DFT results

## Mg<sub>2</sub>Sn<sub>3</sub> (Imma)
r²SCAN results
mean atomic volume: 25.5 Å^3/atom

## KCaAs (P4/nmm)
r2SCAN+rVV10 results
mean atomic volume: 32.8 Å^3/atom

## C<sub>9</sub>H<sub>11</sub>AlO<sub>2</sub>S (P-1)
r2SCAN+rVV10 results
mean atomic volume: 10.3 Å^3/atom
lab value: volume = 11.04 Å³/atom (163 K, diffraction)

## Tl<sub>3</sub>InU<sub>2</sub>Se<sub>6</sub> (C2/m)
r2SCAN+rVV10 results
mean atomic volume: 29.0 Å^3/atom

## CaPb<sub>2</sub>IrO<sub>6</sub> (P2<sub>1</sub>/c)
r²SCAN results
mean atomic volume: 13.9 Å^3/atom

## W<sub>2</sub>Mo (C2/m)
r²SCAN results
mean atomic volume: 15.8 Å^3/atom

## ordered NiI<sub>1.5</sub>Br<sub>0.5</sub> (C2/m)
r2SCAN+U+rVV10 results
mean atomic volume: 28.7 Å^3/atom

## CaPtAu<sub>2</sub> (P4/mmm)
r²SCAN results
mean atomic volume: 18.3 Å^3/atom

## Nd2CuO4 (Cmce)
r2SCAN+U results
mean atomic volume: 13.1 Å^3/atom
lab value: Nd2CuO4 (I4/mmm): volume = 13.57 Å³/atom (293 K, diffraction)

## PdAu<sub>6</sub>In<sub>2</sub> (C2/m)
r²SCAN results
mean atomic volume: 17.9 Å^3/atom

## ordered CuSe<sub>0.5</sub>S<sub>1.5</sub> (Pm)
r²SCAN results
mean atomic volume: 17.2 Å^3/atom

## ordered Ga<sub>0.5</sub>Al<sub>0.5</sub>S (C2/c)
r2SCAN+rVV10 results
mean atomic volume: 23.3 Å^3/atom

## NbFe<sub>4</sub>Zn (F-43m)
r²SCAN results
mean atomic volume: 12.9 Å^3/atom

## Nb6NiIr (Pm-3)
r²SCAN results
mean atomic volume: 16.7 Å^3/atom

## C<sub>14</sub>H<sub>13</sub>NO<sub>2</sub> (P-1)
r2SCAN+rVV10 results
mean atomic volume: 9.2 Å^3/atom
lab value: volume = 9.79 Å³/atom (296 K, diffraction)

## MnCu<sub>3</sub>Zn<sub>4</sub> (Pmma)
r²SCAN results
mean atomic volume: 12.9 Å^3/atom

## ScU<sub>3</sub>O<sub>10</sub> (P-1)
r2SCAN+U results
mean atomic volume: 14.9 Å^3/atom

## RhNb4S8 (P63/mmc)
r²SCAN results
mean atomic volume: 17.9 Å^3/atom

## Ba2RuZn4 (I4/mmm)
r²SCAN results
mean atomic volume: 28.9 Å^3/atom

## AcMgTlH (P4/nmm)
r²SCAN results
mean atomic volume: 23.2 Å^3/atom

## YInBr<sub>4</sub> (C2/m)
r2SCAN+rVV10 results
mean atomic volume: 34.5 Å^3/atom

## Pt8GaAl2 (Immm)
r²SCAN results
mean atomic volume: 15.2 Å^3/atom

## CrNi<sub>14</sub>Pt (P4/mmm)
r²SCAN results
mean atomic volume: 11.1 Å^3/atom

## La<sub>5</sub>AsTe<sub>5</sub> (C2/m)
r2SCAN+rVV10 results
mean atomic volume: 35.6 Å^3/atom